Computed values

CuAgGa$_2$Se$_4$ (space group I$\bar{4}$, tetragonal); TM; cell volume per atom 22.9 Å3/atom
Cu$_2$InSn (space group Pmmn, orthorhombic); r2SCAN+D3(BJ); cell volume per atom 18.1 Å3/atom
ordered Cd$_{0.25}$Hg$_{0.75}$Se$_{0.5}$Te$_{0.5}$ (space group R3m, rhombohedral); DFT-PBEsol; cell volume per atom 31.5 Å3/atom
Lu$_6$In$_2$O (space group Fm$\bar{3}$m, cubic); MACE-MPA-0 (machine-learned potential); cell volume per atom 23.6 Å3/atom
ordered CdSe$_{0.4}$S$_{0.2}$Te$_{0.4}$ (space group Imm2, orthorhombic); hybrid DFT (HSE06); cell volume per atom 30.6 Å3/atom
tetragonal strontium hafnium oxide; DFT-PBEsol; cell volume per atom 13.4 Å3/atom
platinum (space group I4/mmm, tetragonal); MEAM (force field); cell volume per atom 15.1 Å3/atom; vs expt.: Pt (Fm-3m): volume 15.08 Å³/atom (diffraction)
Ba3MgO (space group Pm-3m); hybrid DFT (HSE06); cell volume per atom 35.3 Å3/atom
VTaO$_4$ (space group P2$_1$/c, monoclinic); hybrid DFT (HSE06); cell volume per atom 11.1 Å3/atom
IrAu$_2$Zn$_6$ (space group C2/m, monoclinic); DFT-PBEsol; cell volume per atom 14.3 Å3/atom
CsSnSe3 (space group P-1); hybrid DFT (HSE06); cell volume per atom 37.5 Å3/atom
Mo$_3$Si$_4$ (space group I4/mmm, tetragonal); DFT (r2SCAN); cell volume per atom 13.7 Å3/atom
Zn$_2$PbGeAs$_4$ (space group C2, monoclinic); PBEsol+D3; cell volume per atom 24.0 Å3/atom
SrZn$_2$AlGe (space group C2, monoclinic); DFT-PBEsol; cell volume per atom 19.7 Å3/atom
ordered TiS$_{0.5}$Te$_{1.5}$ (space group Pm, monoclinic); r2SCAN+rVV10; cell volume per atom 25.8 Å3/atom
InGaS$_2$Se (space group Cmc2$_1$, orthorhombic); rVV10; cell volume per atom 24.3 Å3/atom
Na$_2$Cu$_2$CrTe$_4$ (space group C2/m, monoclinic); DFT (r2SCAN); cell volume per atom 24.6 Å3/atom
ScGaNb$_2$O$_8$ (space group P$\bar{1}$, triclinic); DFT-PBEsol; cell volume per atom 11.1 Å3/atom
Pt$_5$Ni$_4$ (space group I4/mmm, tetragonal); MEAM (force field); cell volume per atom 13.3 Å3/atom
VIr$_2$Zn (space group P4/mmm, tetragonal); PET-OMAD-S (machine-learned potential); cell volume per atom 13.5 Å3/atom
MgCd2ZnTe4 (space group P-42m); DFT (r2SCAN); cell volume per atom 33.1 Å3/atom
Nb2O5 (space group P21/m); rev-vdW-DF2; cell volume per atom 12.7 Å3/atom; vs expt.: Nb2O5 (C2/c): volume 11.91 Å³/atom (diffraction)
LiScIrSb (space group F$\bar{4}$3m, cubic); r2SCAN+D3(BJ)-ATM; cell volume per atom 16.3 Å3/atom
V$_9$W (space group P2$_1$/m, monoclinic); DFT-PBEsol; cell volume per atom 13.2 Å3/atom
Hg3TeSe2 (space group Cmc21); DFT-PBEsol; cell volume per atom 30.8 Å3/atom
YGa$_3$N$_4$ (space group Pmm2, orthorhombic); PET-MAD-S 1.6 (machine-learned potential); cell volume per atom 12.8 Å3/atom
Ag$_2$GaBO$_4$ (space group I$\bar{4}$, tetragonal); MACE-MPA-0 (machine-learned potential); cell volume per atom 11.7 Å3/atom
SrMgZnGa$_2$ (space group I$\bar{4}$m2, tetragonal); DFT-PBEsol; cell volume per atom 21.4 Å3/atom
ordered Ga$_{1.5}$Al$_{0.5}$NP (space group Cm, monoclinic); PET-OMAD-S (machine-learned potential); cell volume per atom 15.5 Å3/atom
ZrMoTe$_4$ (space group Cm, monoclinic); r2SCAN+rVV10; cell volume per atom 27.7 Å3/atom
YbLu3O4Cl4 (space group Pm); rev-vdW-DF2; cell volume per atom 18.2 Å3/atom
H$_2$Al$_2$TeSeO$_{10}$ (space group C2, monoclinic); hybrid DFT (HSE06); cell volume per atom 11.1 Å3/atom